Simulation summary

As measured, CdS (F-43m) has a band gap of 2.5 eV (β, zincblende).
Q: What does GW (G0W0@PBE) give for zinc-blende CdS?
A: The calculated bandgap is 2.12 eV.

Q: What does DFT (PBEsol) give for an atomically thin sheet of MoSSe?
A: The calculated bandgap is 1.69 eV.

Q: What does hybrid DFT (HSE06) give for Re$_{2}$SeTe$_{3}$ (space group P3m1) (at p = 6 GPa)?
A: The calculated bandgap is 0.00 eV.

Task: estimate the PBE0@PBE result for Rb$_{2}$GeSe$_{3}$ (space group C2/m) ((001) in-plane biaxial strain of +3%).
Answer: calculated bandgap 3.22 eV

Task: estimate the B3LYP result for PbTiN$_{2}$ (space group P4/nmm).
Answer: calculated bandgap 1.40 eV

Q: What does PBE+D3(BJ) give for Si3GeSn2 (space group Cm) (-0.75% uniaxial strain along [001])?
A: The calculated bandgap is 0.00 eV.

Q: What does HSE06@PBE give for BaZnF$_{4}$ (space group Cmc2$_{1}$)?
A: The calculated bandgap is 7.14 eV.

Task: estimate the r2SCAN+D3(BJ) result for SiBr3 (space group C2/m) (+2.25% shear strain between [100] and [010]).
Answer: calculated bandgap 4.53 eV

Task: estimate the PBE+D3(BJ) result for TiSn$_{2}$Se$_{6}$ (space group C2/m) ([010] axis strained by -1.5%, remaining dimensions unchanged).
Answer: calculated bandgap 0.00 eV

In experiments on unstrained HfSiO4 (amorphous), the band gap is 6.0 eV.
Q: What does PBE0@PBE give for HfSiO4 (space group Cmmm) (-1% biaxial strain in the (001) plane)?
A: The calculated bandgap is 4.51 eV.

When AlSb (F-43m) is measured, the band gap is 1.6 eV.
Q: What does DFT (PBEsol) give for wurtzite AlSb?
A: The calculated bandgap is 0.97 eV.

Q: What does GW (G0W0@PBE) give for Al$_{5}$BN$_{6}$ (space group P3m1) (at p = 10 GPa)?
A: The calculated bandgap is 6.18 eV.

Task: estimate the HSE06@PBE result for NaLiNb2O6 (space group R3).
Answer: calculated bandgap 5.07 eV

Q: What does DFT (r2SCAN) give for hexagonal CuSe ((0001) in-plane biaxial strain of -0.75%)?
A: The calculated bandgap is 0.00 eV.

Task: estimate the revPBE result for alpha-NaAlO$_{2}$ (lattice parameters set to CuAlO$_{2}$ values).
Answer: calculated bandgap 2.41 eV

Task: estimate the DFT (r2SCAN) result for WTiO4 (space group Pmn21) (+2% biaxial strain in the (001) plane).
Answer: calculated bandgap 0.00 eV

Q: What does PBEsol+D3(BJ) give for Ca$_{4}$Se$_{3}$Te (space group Cm)?
A: The calculated bandgap is 2.50 eV.

Q: What does DFT (PBEsol) give for a sheet of HfVS4 (-1.6% uniaxial strain in its plane, at right angles to a shortest lattice vector)?
A: The calculated bandgap is 0.00 eV.

Q: What does DFT (PBE) give for PbHgS$_{2}$ (space group P3m1)?
A: The calculated bandgap is 0.00 eV.

In experiments on AlN (P63mc), the band gap is 6.05 eV (2H, direct).
Q: What does GW (G0W0@LDA) give for 2H-AlN?
A: The calculated bandgap is 5.64 eV.

Q: What does PBE+D3(BJ) give for CdSn$_{5}$O$_{6}$ (space group P4mm) (remark: doubtful: the gap is so narrow that the bands may be crossed or inverted)?
A: The calculated bandgap is 0.11 eV.

Task: estimate the DFT (PBEsol) result for Cd$_{5}$ZnS$_{6}$ (space group P3m1) ((0001) in-plane biaxial strain of +1%).
Answer: calculated bandgap 1.15 eV

Task: estimate the SCAN result for I2O5 (space group P21/c) (-3% biaxial strain in the (010) plane).
Answer: calculated bandgap 3.01 eV

Task: estimate the HSE06@PBE result for WMoTe4 (space group P-6m2) (+1.5% biaxial strain in the (0001) plane, other dimensions held).
Answer: calculated bandgap 1.09 eV